Simulation summary

Within GGA-PBEsol, MnS<sub>2</sub> (#205) is found to have a magnetic moment of 0.3 μB/atom.
Within GGA-PBE, FeCuZnAl (#99) (at 8 GPa) is found to have a lattice constant a of 2.671 Å, a lattice constant c of 6.862 Å, a density of 7.181 g/cm³, a mean distance to the nearest neighbour of 2.541 Å and a mean distance from the Fe site to its 12 nearest neighbours of 2.585 Å.
Within WC, FePb2TaO6 (Fm-3m) (+2% biaxial strain in the (111) plane, other dimensions held) (remark: doubtful) is found to have a largest spin moment on one atom of 4.001 μB. In the lab, unstrained FePb2TaO6 (alloy, R3m) shows an ordered moment of 3.08 μB (for Fe, 10 K, neutron powder diffraction).
ordered Hf<sub>0.25</sub>Zr<sub>0.75</sub>O<sub>2</sub> (#71) was studied in GGA-PBE, where its hole mass (harmonic mean over directions) equals 1.967 m_e, its shear modulus (Hill average) equals 94.66 GPa and its Young's modulus (Hill average) equals 245.0 GPa.